Simulation summary

Mg2Zn2S3Se [Pm]
functional: HSE06
lattice constant a: 6.467 Å
lattice constant b: 3.977 Å
lattice constant c: 6.889 Å

chalcopyrite CuAlSe2 [I-42d], In substituting for Cu, 10% In
functional: HSE06
theoretical widest gap near the Fermi level: 1.196 eV
theoretical gap between filled and empty levels: 1.196 eV
lab value: undoped CuAlSe2 (I-42d): band gap = 2.72 eV (298 K, direct)

AgCaF3 [R3c]
functional: HISS
electron effective mass: 0.59 electron masses

Al9Ni2Pt3Ti [R3]
functional: LAK
remark: doubtful: it includes the strain energy of another functional's geometry
formation energy: -0.64 eV per atom

Ca2SiO4 [C2/c], (001) surface, 8.9 Å film
functional: HISS
theoretical band gap: 6.27 eV

Sr6TiO8 [Fm-3m], Ba substituting for Sr, 1 in 12
functional: HSE06
theoretical widest gap near the Fermi level: 4.393 eV
theoretical gap between filled and empty levels: 4.393 eV

Ag2Al2Sr(100) surface [I4/mmm], 8.7 Å film
functional: HISS
remark: doubtful: it includes the strain energy of another functional's geometry
surface energy: 0.92 J/m²

IrSrTi [P4/nmm]
functional: r2SCAN
volume: 25.6 Å³ per atom

Ag2InGaSe2Te2 [C2], Sb substituting for Se, 1 in 8
functional: PET-OMat-S (machine-learned potential)
substitution energy: 1.27 eV

Cu2Hf(11-20) surface [P6/mmm], 10.6 Å film
functional: HSE06
theoretical band gap: 0.00 eV

Al8As7Sb [Cm], Pb_Al defect (site 5 of 8), 1 in 16
functional: LDA
theoretical widest gap near the Fermi level: 0.315 eV
theoretical gap between filled and empty levels: 0.000 eV

CaTe3Y2(11-20) surface [P-3m1], 4.4 Å film
functional: vdW-DF2
remark: doubtful: it includes the strain energy of another functional's geometry
surface energy: 0.56 J/m²

IrSi2Y2 [C2/m], Ge_Si defect (next to 1 Ir, 1 Si and 7 Y), 1 in 12
functional: vdW-DF
remark: doubtful: the average over energy may be far from the value at the Fermi level itself, and can even change the other way
density of states within about 0.4 eV of the Fermi level: 0.593 states/eV per atom

Ti2WGe2 [P4/mbm], neutral N interstitial, 30-atom cell
functional: r²SCAN-L
density of states within about 0.4 eV of the Fermi level: 0.534 states/eV per atom

AsBiPSn4 [P2_1/m]
functional: PBEsol
density of states within about 0.4 eV of the Fermi level: 0.411 states/eV per atom
energy of mixing from Sn4BiP2 and Sn4BiAs2 in the R-3m structure: 1.922 meV/atom

brownmillerite barium indium oxide, Se_O defect (site 2 of 3), 1 in 20
functional: HSE06
theoretical widest gap near the Fermi level: 1.977 eV
theoretical gap between filled and empty levels: 1.977 eV
lab value: Ba2In2O5 (Ima2): optical gap = 2.94 eV (at an unstated temperature, by diffuse reflectance spectroscopy, on a polycrystal)

Al5NiRu4 [P4/mmm], Cu_Ni defect, 1 in 4
functional: PBEsol
substitution energy: 0.65 eV

CGe2Mo2Y2, film with its surfaces parallel to the (100) planes, about 9 Å thick (on the ordered crystal's own axes)
functional: BEEF-vdW
theoretical band gap: 0.00 eV

Ta2CuAl5 [P4/mmm]
functional: HSE06
density of states within about 0.4 eV of the Fermi level: 0.368 states/eV per atom

Hg2MgTe3(100) surface [Cmc2_1], 6.9 Å film
functional: LDA
electron affinity: 3.98 eV

Ag5Hg4 [I4/mmm]
functional: MACE-MPA-0 (machine-learned potential)
formation energy: 0.05 eV per atom

GaIrMgNi [F-43m], Co_Ni defect, 1 in 8
functional: HSE06
density of states within about 0.4 eV of the Fermi level: 0.275 states/eV per atom

GaPdRuZr(100) surface [I-4m2], 4.2 Å film
functional: v2-sregTM
work function: 3.96 eV

As3S2TeY6 [C2/m]
functional: r²SCAN+SOC
density of states within about 0.4 eV of the Fermi level: 0.325 states/eV per atom

La3ScAl4O12 [Im-3m]
functional: r2SCAN
volume: 10.5 Å³ per atom

CoFeMn2(100) surface [I-4m2], 3.5 Å film
functional: PBEsol
remark: doubtful
density of states within about 0.2 eV of the Fermi level: 0.968 states/eV per atom
largest spin moment on one atom: 3.765 μB

α-Sr2VO4 [I4/mmm]
functional: r2SCAN
volume: 13.1 Å³ per atom
lab value: volume = 13.22 Å³/atom (diffraction)

Hg7STe6 [I-4m2], Sb_Hg defect (site 4 of 4), 1 in 14
functional: r2SCAN
remark: doubtful
substitution energy: 1.63 eV

MgCd2STe2 [Imm2], (010) surface, 13.2 Å film
functional: HSE06
electron affinity: 3.74 eV

GaHf4InN2(11-20) surface [P-6m2], 8.0 Å film
functional: r2SCAN
theoretical band gap: 0.00 eV

yttrium hypocarbide, film with its surfaces parallel to the (001) planes, about 8 Å thick, with Lu for the outermost Y
functional: HSE06
theoretical band gap: 0.00 eV

Ir6NbW [P-6m2]
functional: r2SCAN
density of states within about 0.4 eV of the Fermi level: 0.446 states/eV per atom